Calculated properties

r2SCAN meta-GGA predicts that TaMn3Pt12 (P4/mmm) has a volume of 15.1 Å³ per atom.
r2SCAN meta-GGA gives Y3ScAu2 (#26) a volume of 25.2 Å³ per atom.
r2SCAN meta-GGA gives V4Rh2Pt3 (#12) a volume of 14.2 Å³ per atom.
r²SCAN+rVV10 predicts that BaTe6 (#11) has a volume of 36.4 Å³ per atom.
r²SCAN+U gives K3Fe5(PO4)6 (C2/c) a volume of 14.2 Å³ per atom. Experimentally, K3Fe5(PO4)6 (C2/c) has a volume of 14.05 Å³/atom (293 K, diffraction).
r²SCAN+rVV10 predicts that TlScTe2 (#194) has a volume of 31.1 Å³ per atom.
r²SCAN+rVV10 gives La6P2Te3S (#12) a volume of 30.1 Å³ per atom.
r2SCAN meta-GGA gives NbVMn4 (F-43m) a volume of 13.8 Å³ per atom.
r2SCAN meta-GGA predicts that Y3O2F5 (#62) has a volume of 13.0 Å³ per atom.
r²SCAN+rVV10 predicts that Ag2PbAuCl6 (#2) has a volume of 26.1 Å³ per atom.
r2SCAN meta-GGA predicts that trigonal Li2ZrF6 has a volume of 10.9 Å³ per atom. When it is measured, the volume is 11.09 Å³/atom (diffraction).
r2SCAN meta-GGA predicts that LaTbOs2P2O2 (#99) has a volume of 16.6 Å³ per atom.
r²SCAN+rVV10 predicts that Cs3SrIn3I8 (#166) has a volume of 50.7 Å³ per atom.
r2SCAN meta-GGA gives LaCu2AsN (#63) a volume of 15.6 Å³ per atom.
r²SCAN+rVV10 gives C12H12O6P2Pb (C2/c) a volume of 10.4 Å³ per atom.
r2SCAN meta-GGA gives MgO (P42/mnm) a volume of 12.3 Å³ per atom. In experiments on MgO (Fm-3m), the volume is 9.35 Å³/atom (300 K, diffraction).